First-principles data

[revPBE] InYAg2Se4 (I-4): average volume per atom = 30.9 Å³ per atom
[r2SCAN meta-GGA] hcp Pd (P63/mmc), at 4.5 GPa: unit-cell parameter a = 2.722 Å, c lattice constant = 4.584 Å, average distance from each atom to its closest neighbor = 2.722 Å, mean Pd-site bond distance (CN = 12) = 2.751 Å
[r2SCAN meta-GGA] Au4NCl (I-4m2), 16 GPa: average volume per atom = 16.5 Å³ per atom
[PBE+U] FePbRbF5 (Imma): largest single-site spin moment (m_max) = 4.210 μ_B
[WC] Fe (I4/mmm): average volume per atom = 10.4 Å³ per atom; vs experiment: Fe (Im-3m): volume 11.73 Å³/atom (diffraction)
[DFT-LDA] Ni6Pt7Co (C2/m), +1.5% [001] uniaxial strain, lateral dimensions fixed: electronic density of states near the Fermi level (within about 0.4 eV) = 1.519 states/eV per atom, spin polarization around the Fermi energy = -27.91 %, largest single-site spin moment (m_max) = 1.802 μ_B, strain energy = 3.148 meV atom⁻¹, σ (uniaxial, tension positive) = 5.633 GPa
[MACE-MPA-0 (machine-learned potential)] AlGaIn2O6 (R3): bulk modulus = 180 GPa
[PET-OMAD-S (machine-learned potential)] CrWO6 (Cmm2), applied [010]–[001] shear of +5.4%: strain energy = 6.182 meV atom⁻¹, shearing stress (τ) = 2.346 GPa